Compound  Space group  System  experimental value  Functional  Remark  Result
orthorhombic Zr2TiN3  Immm  -  -  MACE-MPA-0 (machine-learned potential)  -  bulk modulus 247 GPa
tetragonal TaRu2Al  P4/mmm  Ag_Ru center, 1 out of 16  -  LDA  doubtful: the average over energy may be far from the value at the Fermi level itself, and can even change the other way  density of states within about 0.4 eV of the Fermi level 0.333 states/eV per atom
monoclinic NiCu2Al3  P2/m  -  -  LDA  -  density of states within about 0.4 eV of the Fermi level 0.221 states/eV per atom
tetragonal Sr2RuHfO6  I4/m  -  -  AM05  doubtful: the average over energy may be far from the value at the Fermi level itself, and can even change the other way  density of states within about 0.4 eV of the Fermi level 0.317 states/eV per atom; spin polarisation near the Fermi level -50.61 %
hexagonal In2GaAlO6  P-6m2  -  -  PBE  -  lattice constant a 3.329 Å; lattice constant c 12.12 Å
(100)-oriented orthorhombic CrSnO4 surface  Cmmm  film 9.8 angstroms in thickness  -  PBEsol  -  surface energy 1.24 J/m2
trigonal MnFeNi  P3m1  -  -  PBEsol  -  formation energy 0.02 eV/atom
tetragonal TiCuAl4  I4/mmm  Zn_Cu center, 1 out of 4  -  LDA  doubtful: it includes the strain energy of another functional's geometry  substitution energy -0.20 eV
(001)-oriented rutile SnO2 surface  -  film 9.6 angstroms in thickness  -  PW91  doubtful: it includes the strain energy of another functional's geometry  surface energy 1.76 J/m2
TiPt3Si4  Pm  Ga substituting for Si (site 2 of 4), 1 in 16  -  WC  -  density of states within about 0.4 eV of the Fermi level 0.490 states/eV per atom
monoclinic GaAl3N4  Cm  -  -  AM05  doubtful: it includes the strain energy of another functional's geometry  formation energy -1.28 eV/atom
orthorhombic HfGeO4  Cmmm  -  HfGeO4 (I41/a): volume 10.34 Å³/atom (diffraction)  PET-OMat-S (machine-learned potential)  -  volume 11.3 Å³/atom
(11-20)-oriented rhombohedral ZnInAlS4 surface  R3m  film 9.9 angstroms in thickness  -  HSE06  -  electron affinity 4.09 eV
(001)-oriented monoclinic AgAl3 surface  C2/m  film 14.9 angstroms in thickness  -  vdW-DF-cx  doubtful  density of states within about 0.2 eV of the Fermi level 0.363 states/eV per atom
monoclinic ScInSi2O7  C2  -  -  MACE-MPA-0 (machine-learned potential)  -  bulk modulus 150 GPa
trigonal ScCuTe2  P3m1  -  -  PBE  doubtful: the gap is so narrow that the bands may be inverted  electron effective mass 0.59 m_e